Computed values

- orthorhombic Al2AsGa2P3 [Fmm2]: PBE volume 22 Å³/atom
- rhombohedral CuTa [R-3m]: PBEsol volume 15 Å³/atom
- orthorhombic S3SeZn4 [Amm2]: PBE volume 21 Å³/atom
- trigonal TiZr [P-3m1]: PBEsol volume 20 Å³/atom
- rhombohedral Al2O3 (aluminum(III) oxide) [R-3]: rigid-ion Morse (force field) volume 9 Å³/atom [observed: Al2O3 (R-3c): volume 8.48 Å³/atom (diffraction)]
- In3Ga2P3As2 [Cm]: PET-MAD-S 1.6 (machine-learned potential) volume 24 Å³/atom
- tetragonal Cd2MgTe4Zn [P-42m]: PBEsol volume 32 Å³/atom
- rhombohedral AlGaN6Y4 [R3]: PET-OMat-S+D3(BJ) (machine-learned potential) volume 15 Å³/atom